Computed values

Crystal & Symmetry & Method & Result & observed \\
\hline
Fe5SiB2 & I4/mcm, tetragonal & DFT (PBE) & maximum magnetic moment on an individual atom 2.06 μ_B; saturation magnetization 1.30 T; absolute value of the spin polarization at EF 34 %; lowest energy among non-FM spin configurations, referenced to FM 26 meV per magnetic atom & net moment 1.13 μB/atom (at 5 K, from the magnetisation in 5 T, on a polycrystal) \\
UCuSb2 & P21/m, monoclinic & r2SCAN+rVV10 & maximum magnetic moment on an individual atom 2.53 μ_B; absolute value of the spin polarization at EF 70 % & - \\
Gd2Mn2I & P63/mmc, hexagonal & DFT (PBE) & maximum magnetic moment on an individual atom 6.96 μ_B; saturation magnetization 1.35 T; absolute value of the spin polarization at EF 21 % & - \\
FeSnF8 & C2/m, monoclinic & r2SCAN+U & maximum magnetic moment on an individual atom 3.20 μ_B; saturation magnetization 0.00 T; lowest energy among non-FM spin configurations, referenced to FM -14.3 meV per magnetic atom & - \\